Simulation summary

Ti$_2$WSn (P4/mmm) by DFT (r2SCAN) -> atomic volume 17 Å^3/atom
K4Cu3CdF12 (Im-3m) by r2SCAN+U -> atomic volume 14 Å^3/atom
RhSi4As4 (P1) by DFT (r2SCAN) -> atomic volume 19 Å^3/atom
PtGeS$_4$ (P2/m) by r2SCAN+rVV10 -> atomic volume 19 Å^3/atom
LiPO$_3$ (P2$_1$/c) by DFT (r2SCAN) -> atomic volume 12 Å^3/atom; vs observed: volume 11.91 Å³/atom (diffraction)
Zr$_2$ZnAl$_3$ (R$\bar{3}$m) by DFT (r2SCAN) -> atomic volume 17 Å^3/atom
K$_3$(B$_{12}$H$_{12}$)Cl (R$\bar{3}$m) by DFT (r2SCAN) -> atomic volume 11 Å^3/atom
BiHgSbS4 (C2/m) by r2SCAN+rVV10 -> atomic volume 25 Å^3/atom
PtIn$_3$Ga$_3$Ge$_2$ (P$\bar{6}$2m) by DFT (r2SCAN) -> atomic volume 20 Å^3/atom
YAu$_2$Al$_2$ (P4/nmm) by DFT (r2SCAN) -> atomic volume 19 Å^3/atom
K$_2$HfSb$_2$O$_6$ (P$\bar{3}$m1) by r2SCAN+rVV10 -> atomic volume 19 Å^3/atom
CuZr2Se4 (Fd-3m) by DFT (r2SCAN) -> atomic volume 23 Å^3/atom
Ca$_2$CoIr$_2$ (Immm) by DFT (r2SCAN) -> atomic volume 20 Å^3/atom
TiPdSi (Pnma) by DFT (r2SCAN) -> atomic volume 15 Å^3/atom
C3H6AgClN4 (Pnma) by r2SCAN+rVV10 -> atomic volume 11 Å^3/atom; vs observed: volume 11.16 Å³/atom (100 K, diffraction)
LaHfNi$_2$Al$_4$ (Amm2) by DFT (r2SCAN) -> atomic volume 17 Å^3/atom